Compound & Space group & Case & experimental value & Functional & Remark & Result \\
\hline
NaBiHf2O6 & R3 & +1% uniaxial strain along [11-20] & - & DFT (PBEsol) & - & static ε_r 31.5 \\
Ti3HfCN & Amm2 & - & - & optB88-vdW & - & volume 13.5 Å^3/atom \\
InGa3N4 & I-42m & - & - & DFT (PBEsol) & - & volume 12.3 Å^3/atom \\
ZrIr2Zn & P4/mmm & - & - & DFT-LDA & - & density of states within about 0.2 eV of the Fermi energy 0.226 states/eV per atom; Fermi-surface average of v_F 5.707 10⁵ m/s \\
Co2LaBGe & I4mm & - & - & MACE-MPA-0 (machine-learned potential) & - & single-crystal elastic constant C44 55.64 GPa; Hill-averaged Poisson ratio 0.287; aggregate compressional wave velocity V_P 4.789 km/s; transverse wave speed c_T in a polycrystalline solid 2.618 km/s; Θ_D (elastic) 347.6 K \\
AlInZn2Pd2Ti2 & P-4m2 & - & - & DFT (PBEsol) & - & lowest zone-centre optic mode frequency (negative when imaginary) 26.57 1/cm \\
AlB & R-3m & - & - & DFT (PBEsol) & - & density of states within about 0.2 eV of the Fermi energy 0.195 states/eV per atom; Fermi-surface average of v_F 12.91 10⁵ m/s; polycrystalline shear modulus in the Voigt-Reuss-Hill approximation 94.28 GPa; VRH-averaged elastic modulus E 232.0 GPa; single-crystal elastic constant C11 373.9 GPa; single-crystal elastic constant C12 63.98 GPa \\
CuRu2Y3 & P4/mmm & - & - & PET-OMat-S (machine-learned potential) & - & lowest zone-centre optic mode frequency (negative when imaginary) 65.18 1/cm \\
Sr2IrPtIn4 & Amm2 & on the lattice of Sr2CoIrIn4 & - & HSEsol & - & calculated VBM–CBM gap 0.00 eV \\
ordered CdS0.2Se0.8 & I-4m2 & - & - & PET-MAD-S 1.6 (machine-learned potential) & without LO-TO splitting & maximum zone-center phonon frequency (no LO-TO splitting) 258 1/cm \\
ZnTiZr & P4/mmm & - & - & r2SCAN meta-GGA & - & ρ_0 × λ (∥ c) 19.66 10⁻¹⁶ Ω m² \\
PdCoP & P4/nmm & - & - & DFT-LDA & - & lowest zone-centre optic mode frequency (negative when imaginary) 87.28 1/cm \\
HfSiCSn & R3m & - & - & TM & - & volume 18.3 Å^3/atom \\
CoTiO3 & R-3 & - & ordered moment = 3.08 μB (for Co, at 1.5 K, by neutron diffraction, on a powder) & BLYP & - & density of states within about 0.2 eV of the Fermi energy 0.548 states/eV per atom; spin polarisation near the Fermi level -100 %; largest local magnetic moment (spin contribution) 2.508 μ_B \\
Zn5BeSe6 & P3m1 & - & - & PET-MAD-S 1.6 (machine-learned potential) & - & single-crystal elastic constant C44 26.68 GPa; Hill-averaged Poisson ratio 0.284; aggregate compressional wave velocity V_P 4.505 km/s; transverse wave speed c_T in a polycrystalline solid 2.473 km/s; Θ_D (elastic) 293.6 K \\
fluorite-type Al2Pt & - & +2.4% uniaxial strain along [111] & - & SevenNet-l3i5 (machine-learned potential) & - & lowest zone-centre optic mode frequency (negative when imaginary) 190.8 1/cm \\